{"formula": "PrFe2Ge2", "sg": "I4/mmm", "xc": "DFT-r2SCAN", "volume [Å³/atom]": 17.8, "experiment": "volume = 17.33 Å³/atom (diffraction)"}
{"formula": "indium selenide In3Se4", "sg": "P-3m1", "xc": "vdW-DF3-opt2", "volume [Å³/atom]": 29.2}
{"formula": "rock-salt yttrium monotelluride", "xc": "DFT-r2SCAN", "volume [Å³/atom]": 29.3, "experiment": "volume = 28.57 Å³/atom (diffraction)"}
{"formula": "Rb6OBr4", "sg": "R-3c", "xc": "r²SCAN+rVV10", "volume [Å³/atom]": 35.8, "experiment": "volume = 36.95 Å³/atom (diffraction)"}
{"formula": "Pd8InAl2 intermetallic", "sg": "C2/m", "xc": "DFT-r2SCAN", "volume [Å³/atom]": 15.1}
{"formula": "TcCo5In2 intermetallic", "sg": "I4/mmm", "xc": "DFT-r2SCAN", "volume [Å³/atom]": 13.7}
{"formula": "Cu23CrO24", "sg": "P-1", "xc": "r²SCAN+U", "volume [Å³/atom]": 10.8}
{"formula": "ordered AlSb0.5As0.5", "sg": "I-42d", "xc": "DFT-r2SCAN", "volume [Å³/atom]": 26.0}
{"formula": "Ti2CuN", "sg": "Cmcm", "xc": "DFT-r2SCAN", "volume [Å³/atom]": 12.0}
{"formula": "lanthanum iridium oxide La2IrO6", "sg": "P21/c", "xc": "DFT-PBEsol", "volume [Å³/atom]": 14.2}
{"formula": "Ca3CrZr4(AsO4)8", "sg": "I-42m", "xc": "B3LYP", "volume [Å³/atom]": 12.4}
{"formula": "HfNi2Si3", "sg": "I4/mmm", "xc": "DFT-r2SCAN", "volume [Å³/atom]": 13.7}